{"compound": "KPb2Cl5", "space_group": "P21/c", "method": "PBE", "remark": "it relaxed far from the starting structure", "lattice constant a [Å]": 8.955, "lattice constant b [Å]": 8.222, "lattice constant c [Å]": 12.743, "cell angle β [degrees]": 90.37}
{"compound": "CaAl4O7", "space_group": "C2/c, No. 15", "method": "LAK", "energy of formation [eV per atom]": -3.3, "lab value": "formation enthalpy -4025.8 kJ/mol (298 K)"}
{"compound": "Zr2Co", "space_group": "I4/mcm, No. 140", "method": "r2SCANh", "volume [Å³ per atom]": 19, "lab value": "volume 18.62 Å³/atom (diffraction)"}
{"compound": "B2 ScCu", "method": "PBEsol", "volume [Å³ per atom]": 17, "lab value": "volume 17.26 Å³/atom (diffraction)"}
{"compound": "Cs2Ba3(P2O7)2", "space_group": "P212121, No. 19", "method": "PBEsol", "lattice constant a [Å]": 8.949, "lattice constant b [Å]": 9.623, "lattice constant c [Å]": 18.680, "lab value": "a = 9.017, b = 9.606, c = 18.689 Å (296 K, diffraction, on the paper's own axes)"}
{"compound": "Ba2YInTe5", "space_group": "Cmc21", "system": "on the r2SCAN+rVV10 structure", "method": "an optimally tuned hybrid with spin-orbit coupling", "calculated least direct gap [eV]": 1.63, "lab value": "band gap 1.36 eV (powder, diffuse reflectance)"}
{"compound": "monoclinic KClO3", "method": "revPBE", "volume [Å³ per atom]": 21, "lab value": "volume 17.05 Å³/atom (diffraction)"}
{"compound": "orthorhombic BaI2", "space_group": "Pnma, No. 62", "method": "HSEsol", "calculated band gap [eV]": 4.1}
{"compound": "Ba3InS4Cl", "space_group": "I4/mcm, No. 140", "method": "r2SCANh", "lattice constant a [Å]": 8.402, "lattice constant c [Å]": 14.472, "lab value": "a = 8.361, c = 14.381 Å (296 K, diffraction)"}
{"compound": "LaTi2Al20", "space_group": "Fd-3m", "method": "PBE+D3", "net moment [μB per atom]": 0.0}
{"compound": "orthorhombic NdGaO3", "method": "HSEsol", "remark": "without LO-TO splitting", "top optical phonon [cm⁻¹]": 721}
{"compound": "Be3Al2Si6O18 beryl", "method": "r2SCAN", "remark": "of the electrons alone, at long wavelengths", "refractive index": 1.56, "birefringence": 0.00164, "lab value": "refractive index 1.58 (beryl, at 589.3 nm, emerald), size of the birefringence 0.003 (at 589 nm, optically negative, refractometer)"}